Crystal, Space group, System, Method, Remark, Atomic volume [Å3/atom], experimental value
In-Ga-Bi compound InGaBi2, "P-4m2, No. 115", -, r²SCAN+rVV10, -, 35, -
Cu2CdTiS2Se2, "Fmm2, No. 42", -, HSE, -, 22, -
HgZn3Te2S2, "Cm, No. 8", -, GGA-PBEsol, -, 25, -
cubic dicalcium germanide, -, -, r²SCAN+D3(BJ), -, 30, Ca2Ge (P63mc): volume = 31.39 Å³/atom (diffraction)
CsAcTeSe, "R3m, No. 160", -0.5% [11-20] uniaxial strain, r²SCAN, -, 43, -
Ni4GeSi, "P4/mmm, No. 123", -, MS-PBEl, -, 13, -
cesium rubidium lutetium iodide (CsRb2LuI6), "R3, No. 146", -, GGA-PBEsol, -, 51, -
Na3Ca3P2Sb, "P-62m, No. 189", -, mBEEF, -, 25, -
yttrium iron antimonide (Y3FeSb), "Pm-3m, No. 221", -, HSE, -, 26, -
nickel indium antimonide (Ni9InSb2), "P-3m1, No. 164", -, HSE, -, 12, -
Ta3VNb2Ru2, Fmmm, -, PET-OMAD-S (machine-learned potential), -, 16, -
Sr-Pd-In compound Sr2PdIn3, "Cm, No. 8", -, r²SCAN+SOC, -, 28, -
strontium iridium germanide (SrIrGe3), "I4mm, No. 107", -, r²SCAN, -, 20, -
Zr4InGa, C2/m, -, HSE12s+SOC, -, 22, -
Ta-Ti-Al compound TaTi4Al5, "P4/mmm, No. 123", -, r²SCAN, -, 16, -
Sr-Cu compound SrCu, "R-3m, No. 166", -1% [0001] uniaxial strain, r²SCAN, -, 31, -
tungsten hafnium sulfide (WHf3S8), "P-6m2, No. 187", -, HSE06+D3(BJ), -, 20, -
Cs2PbCl2At2, "I4/mmm, No. 139", under 1.5 GPa, rev-vdW-DF2, -, 41, -
indium gallium aluminum phosphide (InGa2Al2P5), "Imm2, No. 44", -, GFN1-xTB (tight binding), -, 23, -
Ta-Nb-V compound TaNb2V2, "Cmcm, No. 63", -, N12, doubtful: it relaxed to a cell whose proportions differ from the given one's by over 8%, 16, -
Sn2GePb5, "Cmm2, No. 35", biaxially strained by +3% in the (001) plane, HSE, -, 38, -
Ba2ZrSnO6, Fm-3m, -, SevenNet-0 (machine-learned potential), -, 15, -
RbAu2PS4, "I222, No. 23", -, WC, -, 25, -
Ba2LaNbO6, R-3, -, HSE, -, 16, Ba2LaNbO6 (C2/m): volume = 16.10 Å³/atom (diffraction)